First-principles data

When a 2D sheet of BiSbSeTe2 in R3m (number of layers: 1) is calculated with PBEsol+D3 (remark: doubtful), the ionization potential is 4.98 eV.
When the VAl (1 1 0) surface in P4/mmm (15.1 Å thin film) is calculated with PBE, the density of states within about 0.2 eV of the Fermi level is 0.750 states/eV per atom.
When Cd_Ga in InGaZnO4 in R3m (1 out of 4) is calculated with PBEsol (remark: doubtful), the net spin moment of the cell is 0.940 μB.
We ran PBE on rock salt ZrN in Fm-3m and found that its lattice constant a is 4.596 Å, its density is 7.201 g/cm³, its mean distance to the nearest neighbour is 2.298 Å and its mean distance from N to its 6 nearest neighbours is 2.298 Å. In experiments on ZrN (Fm-3m), a = 4.56 Å (NaCl type) and the density is 7.09 g/cm³ (cubic, 298 K).
We ran SevenNet-l3i5 (machine-learned potential) on Sn2Ge3Se2TeS2 in Cm and found that its volume is 26.5 Å³/atom.
When the GeSc2Se2Te2 (0 1 0) surface in Imm2 (8.5 Å thin film) is calculated with PBEsol, the ionization potential is 4.77 eV.
We ran PBEsol on CoPd2Ni in Pmm2 and found that its magnetic moment is 0.80 μB/atom.
When the (100) surface of GeSi3 in Pmn21 (7.8 Å film, hydrogen-capped) is calculated with r²SCAN, the electron affinity is 3.00 eV.
When Si5C3 in P-43m is calculated with PBE, the computed widest gap near the Fermi level is 0.206 eV and the computed gap between filled and empty levels is 0.000 eV.
When Sb_Mg in double perovskite Ba2MgWO6 in Fm-3m (1 out of 4) is calculated with PBEsol, the substitution energy is 6.41 eV.
When a neutral Al-on-As antisite in InAlAsP in Pmm2 (32-atom cell, from the pure elements) is calculated with PET-OMat-S (machine-learned potential), the formation energy is 2.67 eV.
When the ZrO2 (1 0 0) surface in P42/nmc (7.2 Å thin film) is calculated with PBEsol, the ionization potential is 5.91 eV.
We ran LDA (VWN) on L12 CoPd3 (remark: doubtful) and found that its mean Fermi velocity is 2.167 10⁵ m/s.
We ran PBEsol on Li substituting for Cu in CuSnO2 in P4/nmm (12.5% Li) and found that its lattice constant a is 3.796 Å, its lattice constant c is 8.857 Å, its mean distance from the doped site to its 4 nearest neighbours is 1.988 Å and its change in volume per atom is 0.750 %.
When TlBiS2 in R-3m is calculated with PBE (remark: doubtful: it includes the strain energy of another functional's geometry), the formation energy is -0.40 eV/atom.
When a 2D sheet of Sn3ZnO4 in Amm2 (number of layers: 1) is calculated with MACE-MPA-0+D3(BJ) (machine-learned potential), the cleavage energy is 0.46 J/m2.
When a sheet of 2H-TaS2 in P63/mmc (4 layers) is calculated with r2SCAN+D3(BJ), the work function is 6.11 eV. In the lab, TaS2 (P63/mmc) shows a work function of 5.6 eV.
We ran PBE on Cu_i⁰ in GaAl4P5 in Cm (relative to the pure elements, supercell of 30 atoms) and found that its formation energy is 1.87 eV.
We ran PBE+D3(BJ) on a 2D sheet of α-TiCl3 in R-3 (3-layer) and found that its cleavage energy is 0.25 J/m2.
When TaNb3O10 in P1 is calculated with MACE-MPA-0 (machine-learned potential), the formation energy is -2.79 eV/atom.
We ran rev-vdW-DF2 on Ta_W in WMoSe2Te2 in P3m1 (+2.25% biaxial strain in the (0001) plane, 1/4 doping) and found that its lattice constant a is 3.463 Å, its lattice constant c is 13.33 Å, its mean distance from the doped site to its 6 nearest neighbours is 2.676 Å and its change in volume per atom is -0.855 %.
When Si_Ge⁰ (site 6 of 8) in SnSi3Ge4 in P1 (relative to the pure elements, supercell of 32 atoms) is calculated with TPSS (remark: doubtful: it includes the strain energy of another functional's geometry), the formation energy is 0.03 eV.
When V_Ge⁰ (site 2 of 2) in GeSi4 in Cm (30 atoms/cell) is calculated with PBEsol, the mean outward shift of the defect site's first shell of neighbours is -0.392 Å and the largest shift of a host atom is 0.652 Å.
When a sheet of GaS is calculated with PBE, the electron affinity is 3.95 eV.
We ran PBE on the (001) surface of B20 CoSi in P213 (4.4 Å film) and found that its mean distance to the nearest neighbour is 2.293 Å, its distance between the film's outermost nuclei is 2.851 Å and its shortest distance between two atoms is 2.280 Å.
We ran PBE on NaCuSe in Cmme (under +0.8% of biaxial strain in the (110) plane) and found that its lattice constant a is 5.760 Å, its lattice constant b is 5.853 Å and its lattice constant c is 6.953 Å.
When In_Cd in CdMgSSe in P3m1 (1 out of 9) is calculated with rSCAN (remark: doubtful: the moment doesn't fit the electron count, so bands are partly filled on this k-mesh), the net spin moment of the cell is 0.750 μB and the largest spin moment on one atom is 0.199 μB.
We ran GW (G0W0 from PBE) on BeTe in F-43m and found that its computed band gap is 2.70 eV. In the lab, it shows a band gap of 2.8 eV.
We ran rev-vdW-DF2 on N_C in 3R graphite (C) (1 out of 32) and found that its substitution energy is 0.78 eV.
We ran LDA on a neutral P vacancy in Cs3P2Cl9 in P-3m1 (28-atom cell, from the pure elements) (remark: doubtful: it includes the strain energy of another functional's geometry) and found that its formation energy is 3.33 eV.
We ran PBE+D3(BJ) on a 2D sheet of W2Se3Te in Pmc21 (number of layers: 1) and found that its computed band gap is 1.46 eV.
We ran r²SCAN on V_P⁰ in Al4As3P in P-43m (32 atoms/cell) and found that its net spin moment of the cell is 0.999 μB and its largest spin moment on one atom is 0.049 μB.